DFT results

formula, symmetry, case, lab value, method, remark, result
Y2AuCu, Amm2, -, -, PBEsol, -, bulk modulus 83 GPa
Ag2SSc2Se3, C2, -, -, SG4, -, energy of formation -0.9 eV/atom
Pd3FeAg2, P4/mmm, -, -, HSEsol, -, lowest optical phonon at the zone centre (negative if imaginary) 76.45 cm⁻¹
AlKO4Zn2, I-42m, -, -, PBEsol, -, volume 12 Å³/atom
Cd4SSe2Te3Zn2, P1, +1% biaxial strain parallel to (100), -, Stillinger-Weber (force field), -, "energy relative to the unstrained cell 1.913 meV/atom; mean in-plane stress, positive in tension 1.074 GPa"
NbSiTa2, Ama2, -1% biaxial strain parallel to (010), -, HSE03+SOC, -, "density of states within about 0.2 eV of the Fermi level 0.901 states/eV per atom; energy relative to the unstrained cell 3.189 meV/atom; mean in-plane stress, positive in tension -3.068 GPa"
CaCuIn2, Cmcm, at 2 gigapascals, CaCuIn2 (Cmcm) at ambient pressure: volume 22.09 Å³/atom (diffraction), r2SCAN, -, volume 21 Å³/atom
marcasite-type As2Ru, -, -, "optical gap 0.8 eV (powder, 295 K, approximate, diffuse reflectance)", PBE0, "doubtful: the k-points may have missed a band edge, or a crossing of bands", calculated band gap 1.8 eV